Calculations on Ag6CSe [P-6m2, no. 187] (P = 12 GPa) with AM05 yield a N(E) within ~0.2 eV of EF of 0.272 states/eV per atom.

Calculations on Sc3GaO6 [R32] (R32 order with 38% unlike pairs) with vdW-DF-cx (remark: doubtful: it includes the strain energy of another functional's geometry) yield an energy difference ΔE with respect to the R3 ordered configuration of -0.227 meV per atom.

Calculations on LaPd2P2 [I4/mmm, no. 139] (under biaxial strain of +2.4% in the (001) plane) with GGA-PBEsol yield a N(E) within ~0.2 eV of EF of 0.318 states/eV per atom, a strain energy Es of 9.893 meV per atom and a mean in-plane stress σ∥ (positive = tensile) of 3.800 GPa.

With GGA-PBEsol, we obtain for CdZnSe2 [P3m1, no. 156] a lowest optical-branch frequency at the BZ center (negative for an imaginary mode) of 38.01 cm^-1.

Calculations on Cd2MnSeTe2 [Imm2] with HSE yield a magnetic moment per atom of 0.8 μB per atom.

With GGA-PBEsol, we obtain for LaBiAl2O6 [R32] a volume per atom of 11 Å³ per atom.

Calculations on ScCu3Ga2O6 [C2/m, no. 12] with r²SCAN yield a calculated band gap Eg of 1.8 eV.

With PET-OMat-S (machine-learned potential), we obtain for RuFeSi4 [P4/mmm, no. 123] an elastic constant C11 of 154.3 GPa, an elastic constant C12 of 164.6 GPa, an elastic constant C13 of 176.3 GPa, an elastic constant C33 of 227.7 GPa and an elastic constant C44 of 86.56 GPa.

Calculations on Na2ZnBr4 [Pnma, no. 62] (under biaxial strain of +0.8% in the (001) plane) with PBE+D3 yield a calculated band gap Eg of 3.8 eV.

With PET-OMat-S (machine-learned potential), we obtain for KNaH2S2 [Pm, no. 6] (under biaxial strain of -0.5% in the (001) plane) a strain energy Es of 0.042 meV per atom and a mean in-plane stress σ∥ (positive = tensile) of -0.070 GPa.

With PBE+D3, we obtain for InAlP2 [P-4m2, no. 115] (under biaxial strain of -1.5% in the (001) plane, other dimensions fixed) a calculated band gap Eg of 1.6 eV. When In0.5Al0.5P (zincblende random alloy, F-43m) is measured, the smallest direct gap is 2.6 eV (film, low-temperature optical absorption).

With GGA-PBEsol, we obtain for Pb3Si4Ge7 [Cm, no. 8] a volume per atom of 25 Å³ per atom.